DFT results

formula & space group & method & volume [Å³/atom] & lab value \\
\hline
C12H5Cl5 & P-1 & r2SCAN+rVV10 & 13.8 & volume 14.60 Å³/atom (296 K, diffraction) \\
C8H7FO2 & P21/c & r2SCAN+rVV10 & 9.3 & - \\